Simulation summary

According to r²SCAN, trigonal Cl6CsGaPb (space group P312) (at the lattice parameters of CsPbInCl6) (remark: without LO-TO splitting) has a maximum zone-center phonon frequency (no LO-TO splitting) of 266 cm⁻¹.

According to SevenNet-0 (machine-learned potential), rhombohedral Bi6O12W (space group R-3) (remark: without LO-TO splitting) has a maximum zone-center phonon frequency (no LO-TO splitting) of 737 cm⁻¹.

Experimentally, GaTe (P63/mmc) has a highest zone-centre phonon of 287.1 cm⁻¹ (film, micro-Raman). According to LDA, hexagonal GaTe (sheared by +5.4% between the [11-20] and [1-100] axes) (remark: without LO-TO splitting) has a maximum zone-center phonon frequency (no LO-TO splitting) of 291 cm⁻¹.

According to GFN1-xTB (tight binding), W8Hg (space group I4/mmm) (remark: without LO-TO splitting) has a maximum zone-center phonon frequency (no LO-TO splitting) of 211 cm⁻¹.

According to r²SCAN, Mg2Zn3SSe4 (space group R3m) (remark: without LO-TO splitting) has a maximum zone-center phonon frequency (no LO-TO splitting) of 338 cm⁻¹.

According to HSE06, cubic AlCdIrRh (space group F-43m) (remark: without LO-TO splitting) has a maximum zone-center phonon frequency (no LO-TO splitting) of 257 cm⁻¹.

At the GGA-PBEsol level, Ag7Al (space group Fm-3m) (remark: without LO-TO splitting) shows a maximum zone-center phonon frequency (no LO-TO splitting) of 198 cm⁻¹.

According to HSE06, tetragonal BiHfZr (space group I4/mmm) (remark: without LO-TO splitting) has a maximum zone-center phonon frequency (no LO-TO splitting) of 261 cm⁻¹.